BeZn₂HgTe₄ [I4̄2m] was studied in r2SCAN+rVV10, where its density ρ equals 6.33 g/cm3, its energy relative to competing phases equals 6 meV per atom and its cohesive energy equals 2.67 eV atom⁻¹. Within r²SCAN, Nb8NiBeSi2 [P422] is found to have an average vacancy-set energy of 3.00 eV. Within derived from HSE06, and from the study of doping limits (r2SCAN+rVV10, against HSE06's band edges), ScMgNaGe₂Se₆ [P312] is found to have a separation of the n-type and p-type Fermi-level pinning energies of 0.38 eV. Within r2SCAN+rVV10, CsSi [I41/acd] is found to have a density ρ of 3.66 g/cm3 and a cohesive energy of 2.99 eV atom⁻¹. The (001) surface of Ac2Pd6Si [P4mm] was studied in RPBE (remark: on the AcPd side of (001), with the saddle 0.42 eV below the gas), where its activation barrier E_a for dissociating gaseous CO₂ on the surface, calculated with the RPBE functional equals 0.00 eV. Within r²SCAN, the (010) surface plane of GaCu₃Ca₄ [Pmc2₁] is found to have an E_surf of 0.78 J m-2. FeMnVSi [F4̄3m] was studied in r²SCAN, where its cell volume per atom equals 10.9 A^3/atom. Within GGA-PBEsol, the (10-12) surface of Ca2La3Ge3 [P63/mcm] is found to have a work function φ of 3.07 eV. Ti₃Ba₂O₈ [Pba2] (spin polarisation off) was studied in r2SCAN+U, where its density ρ equals 4.16 g/cm3. Experiment gives Ti3Ba2O8 (phase not stated) a density of 5.91 g/cm³. Th₂La₂Ge₃ [I2₁3] was studied in r²SCAN (remark: with spin-orbit coupling), where its energy relative to competing phases equals 42 meV per atom. Within an optimally tuned hybrid (PBE-based, with a spin-orbit correction), AlInAs₂ [Pna2₁] is found to have a computed smallest vertical gap minus fundamental gap at the optimally tuned hybrid level of 0.00 eV. Within HSE06+D3, SnO [Cmcm] is found to have a computed minimum vertical gap between the valence and conduction bands of 1.69 eV, a computed energy gap including spin-orbit interaction of 1.39 eV, a density ρ of 5.62 g/cm3 and an energy relative to competing phases of 152 meV per atom. Measurements on SnO (P4/nmm) find a smallest direct gap of 2.27 eV and a band gap of 0.7 eV. Measurements on SnO (tetragonal, P4/nmm) find a density of 6.45 g/cm³ (298 K). Ga₅InO₈F₂ [C2/m] was studied in rev-vdW-DF2, where its density ρ equals 5.72 g/cm3 and its energy relative to competing phases equals 45 meV per atom. Within r2SCAN+rVV10, Au₂SrF₈ [P2/c] is found to have a formation enthalpy of -2.08 eV atom⁻¹. Within r²SCAN, Zr₈ON₁₀ [R3̄m] is found to have a formation enthalpy of -1.89 eV atom⁻¹. Within r²SCAN, the (001) surface of Ti4TaGe3 [I4/mcm] is found to have a work function φ of 3.80 eV. Within r2SCANh, Ag₂₃PbZnO₃₂P₇ [P1] is found to have a computed energy gap of 1.24 eV. Zn2AlSiPSe4 [C2221] was studied in HSE, where its computed minimum vertical gap between the valence and conduction bands equals 2.72 eV and its computed energy gap including spin-orbit interaction equals 2.63 eV. PdPtAs4 [P21/c] was studied in r2SCAN+rVV10, where its net magnetic moment μ equals 0.00 μ_B/atom. In₂AsP [I4̄2d] was studied in r2SCAN+rVV10, where its computed energy gap equals 0.57 eV. Within HSE, Sn₁₂Ge₄O₃₁S [Fmm2] is found to have a net magnetic moment μ of 0.00 μ_B/atom. A neutral Se vacancy in Li2Mo3Se4 [P1] was studied in r²SCAN, where its total magnetic moment difference (cell with one vacancy minus perfect cell) equals 0.00 μB. Within r²SCAN, a neutral Mo vacancy in Ti2MoCu [P4/mmm] (Mo-rich) is found to have a defect formation enthalpy ΔH_f of 2.26 eV. Within r²SCAN, α-LiSiON is found to have a formation enthalpy of -2.04 eV atom⁻¹. LuY3O6 [R-3] was studied in HSE, where its cell volume per atom equals 14.7 A^3/atom. cubic double perovskite WMgBa₂O₆ was studied in HSE, where its bulk modulus calculated with the HSE06 hybrid functional equals 133 GPa, its G_HSE06 equals 80 GPa and its Young's modulus E from the HSE06 hybrid functional equals 199 GPa. Experiment gives it a bulk modulus of 137 GPa (powder, high-pressure equation of state). Within r²SCAN, Mn₂B [P3̄m1] is found to have a maximum on-site magnetic moment of 2.77 μB, a saturation magnetization of 0.00 T, a magnitude of the spin polarisation P at the Fermi energy of 0.00 % and an energy of the lowest non-ferromagnetic order relative to the ferromagnetic state of -136 meV per magnetic atom. The (010) surface plane of SnZnLi₂Se₂S₂ [Pc] was studied in r²SCAN, where its ionization energy equals 6.20 eV. Within r²SCAN, TaBO₄ [I4₁/a] is found to have a density ρ of 8.71 g/cm3, an energy relative to competing phases of 208 meV per atom and a cohesive energy of 6.93 eV atom⁻¹. Experiment gives TaBO4 (behierite, I41/amd) a density of 7.86 g/cm³. Within r2SCAN+U, Au₆PtCo₅O₁₂ [P3̄1m] is found to have a maximum on-site magnetic moment of 2.54 μB, a saturation magnetization of 0.43 T, a magnitude of the spin polarisation P at the Fermi energy of 75 % and an energy of the lowest non-ferromagnetic order relative to the ferromagnetic state of 7 meV per magnetic atom. PtSmGe [I4₁md] was studied in GGA-PBEsol, where its bulk elastic modulus equals 121 GPa. Within DFT-LDA, the (150) surface plane of NiTh₂N [Cmcm] (spin polarisation off) is found to have a work function φ of 3.03 eV.